Formula  Symmetry  Case  Method  Result  measured
NaBaSF  P4/nmm, no. 129  -  HSE  calculated smallest direct gap 4.357 eV  -
tetragonal HfO2  -  -3.6% biaxial strain in the (001) plane  HSE  calculated smallest direct gap 6.463 eV  unstrained HfO2 (monoclinic, P21/c): smallest direct gap 5.61 eV (powder, 300 K, diffuse reflectance)
ZnN6  C2, no. 5  +1% uniaxial strain along [100]  DD-RSH-CAM  calculated smallest direct gap 7.018 eV  -
Cd2Zn2Se3Te  C2  -  PBE0  calculated smallest direct gap 2.331 eV  -
BeZn3S4  P-4m2, no. 115  -  HSE  calculated smallest direct gap 3.901 eV  -
Mg2PN3  Cmc2_1, no. 36  -1% biaxial strain in the (100) plane  DD-RSH-CAM  calculated smallest direct gap 7.005 eV  -
LiCaCoH6  F-43m, no. 216  +2% biaxial strain in the (110) plane, other dimensions held  mBJ  calculated smallest direct gap 3.458 eV  -
In4Al2NSbAs4  Pm  +1.5% uniaxial strain along [100], other dimensions held  PBE0-1/3  calculated smallest direct gap 0.785 eV; energy relative to the unstrained cell 2.087 meV/atom; uniaxial stress, positive in tension 1.775 GPa  -
BeCd4Se5  I-4  -  HSE  calculated smallest direct gap 1.954 eV  -
ordered AlP0.5Sb0.5  P-4m2, no. 115  +1% biaxial strain in the (110) plane  HSE  calculated smallest direct gap 1.205 eV  -
Ga2AlBN4  P-42m  -  DFT-LDA  calculated smallest direct gap 3.148 eV  -
Cd3PClI2  Pm, no. 6  -  rSCAN  calculated smallest direct gap 1.520 eV  -